DFT results

Q: What does r2SCAN+rVV10 give for TiSe (space group No. 194) (+1.2% biaxial strain in the (0001) plane)?
A: The average DOS within approximately ±0.2 eV of the Fermi level is 0.685 states/eV per atom, the energy relative to the unstrained structure is 2.697 meV atom⁻¹ and the average of the two in-plane principal stresses (tension taken as positive) is 2.043 GPa.

Q: What does PET-OMat-S (machine-learned potential) give for PdHfSi₂ (space group No. 26) (remark: without LO-TO splitting)?
A: The highest optical phonon frequency at Γ is 407 cm-1.

Task: estimate the LDA result for TaBiPb₂O₆ (space group No. 38) (+2.4% biaxial strain in the (001) plane).
Answer: electron effective mass 0.58 m0

Q: What does rev-vdW-DF2 give for PtPdSe4 (space group P21/c)?
A: The unit-cell parameter a is 5.788 angstrom, the length of lattice vector b is 5.924 angstrom, the lattice constant c is 7.794 angstrom, the density ρ is 7.673 g/cm3, the mean nearest-neighbour distance is 2.448 angstrom and the β angle of the conventional unit cell is 90.58 °.

Task: estimate the PBEsol result for TaTi (space group No. 187).
Answer: unit-cell parameter a 2.889 angstrom, lattice constant c 4.817 angstrom, density ρ 10.91 g/cm3, mean nearest-neighbour distance 2.889 angstrom and minimum Ti–neighbor distance d_min 2.889 angstrom

Q: What does PBEsol give for W₃Ge₂Si₄ (space group No. 139) (+0.75% biaxial strain in the (001) plane)?
A: The average DOS within approximately ±0.2 eV of the Fermi level is 0.140 states/eV per atom, the energy relative to the unstrained structure is 2.272 meV atom⁻¹ and the average of the two in-plane principal stresses (tension taken as positive) is 3.618 GPa.

Q: What does PET-MAD-S 1.6 (machine-learned potential) give for rock-salt LaTe?
A: The average volume per atom is 33.5 Å3/atom.
Measurements on it find a volume of 33.32 Å³/atom (diffraction).

Task: estimate the PBE result for a 2D sheet of VHf₂Se₆ (+0.5% biaxial strain in its plane).
Answer: total magnetic moment per atom 0.13 μB per atom

Q: What does PBEsol give for marcasite FeS₂ (space group No. 58)?
A: The Debye temperature (elastic) is 727.9 K.
In the lab, FeS2 (Pa-3) shows a Debye temperature of 620 K (calorimetric).

Task: estimate the PBE result for Mn6IrNi (space group P-6m2).
Answer: formation energy per atom -0.10 eV atom⁻¹

Task: estimate the rSCAN result for a 2D sheet of ordered ZrS₁.₅Se₀.₅.
Answer: ionization energy 6.39 eV

Q: What does PBE+D3(BJ) give for a sheet of HgBr2?
A: The electron effective mass is 1.11 m0.

Task: estimate the PET-OMAD-S (machine-learned potential) result for ordered Hf₀.₂₅Ti₀.₇₅Si₀.₇₅Ge₀.₂₅ (space group No. 6).
Answer: wavenumber of the lowest-lying optical phonon at the Brillouin zone centre (negative if imaginary) 121.7 cm-1

Q: What does PBEsol give for ReMoS₄ (space group No. 187)?
A: The average DOS within approximately ±0.2 eV of the Fermi level is 0.609 states/eV per atom and the maximum site-projected spin moment is 0.005 μB.

Q: What does LDA give for Ga₂Co₃Mn₃ (space group No. 115)?
A: The average DOS within approximately ±0.2 eV of the Fermi level is 1.354 states/eV per atom, the spin polarization P close to the Fermi level is -24.32 % and the maximum site-projected spin moment is 2.335 μB.

Q: What does PBEsol give for NaYBi (space group I4/mmm)?
A: The average DOS within approximately ±0.2 eV of the Fermi level is 0.458 states/eV per atom.

Q: What does AM05 give for ordered TaSi₁.₅Ge₀.₅ (space group No. 38)?
A: The average DOS within approximately ±0.2 eV of the Fermi level is 0.276 states/eV per atom.

Task: estimate the PBE result for PbGeSSe (space group No. 25).
Answer: formation energy per atom -0.34 eV atom⁻¹

Q: What does r2SCAN give for LuLaMgO₄ (space group No. 107) (at 3 GPa)?
A: The electron effective mass is 0.55 m0.

Q: What does PBE give for CsBa2AsCl2 (space group P-6m2)?
A: The formation energy per atom is -1.72 eV atom⁻¹.

Task: estimate the PET-OMat-S (machine-learned potential) result for ordered In₀.₅Al₀.₂₅Ga₀.₂₅P₀.₇₅As₀.₂₅ (space group No. 8).
Answer: formation energy per atom -0.35 eV atom⁻¹

Task: estimate the optB88-vdW result for GaScGeSiO₇ (space group No. 1) (-1% biaxial strain in the (001) plane) (remark: doubtful).
Answer: hole eff. mass (directional harmonic avg.) 2.086 m0

Q: What does SevenNet-0 (machine-learned potential) give for HfZr4C2N3 (space group R-3m)?
A: The formation energy per atom is -1.44 eV atom⁻¹.

Task: estimate the MACE-MPA-0 (machine-learned potential) result for Cu₂NiIr (space group No. 25).
Answer: bulk modulus K 172 GPa

Task: estimate the rSCAN result for ordered Mg₀.₃₇₅Zn₀.₆₂₅O (space group No. 156) (P3m1 order with 12% unlike pairs).
Answer: calculated minimum vertical band gap 1.635 eV

Q: What does PBEsol give for NiCuCa₂O₆ (space group No. 123)?
A: The unit-cell parameter a is 3.720 angstrom, the lattice constant c is 7.518 angstrom, the density ρ is 4.761 g/cm3 and the mean nearest-neighbour distance is 2.010 angstrom.

Task: estimate the vdW-DF-C09 result for Al₂InNP₂ (space group No. 156).
Answer: average volume per atom 18.9 Å3/atom

Q: What does PBE+D3(BJ) give for ordered MoS₁.₅Se₀.₅ (space group No. 160) (-3% biaxial strain in the (0001) plane)?
A: The energy relative to the unstrained structure is 28.40 meV atom⁻¹ and the average of the two in-plane principal stresses (tension taken as positive) is -8.806 GPa.

Task: estimate the PBE result for TiSi₂O₆ (space group No. 21) (-2.4% uniaxial strain along [010]).
Answer: energy relative to the unstrained structure 2.422 meV atom⁻¹ and σ_uniaxial (tensile > 0) -1.875 GPa

Q: What does r2SCAN give for MoNbN₂ (space group No. 164) (at 15 GPa)?
A: The unit-cell parameter a is 2.846 angstrom, the lattice constant c is 5.698 angstrom, the density ρ is 9.013 g/cm3, the mean nearest-neighbour distance is 2.166 angstrom, the shortest Nb–neighbor distance in the first coordination shell is 2.192 angstrom and the maximum distance from Nb to its first-shell neighbors is 2.192 angstrom.

Task: estimate the MACE-MPA-0 (machine-learned potential) result for BaSrZr2O6 (space group Imm2) (remark: without LO-TO splitting).
Answer: highest optical phonon frequency at Γ 741 cm-1

Q: What does PBE give for Ti₃SnPb₂O₉ (space group No. 123) (at 4 GPa)?
A: The average volume per atom is 12.2 Å3/atom.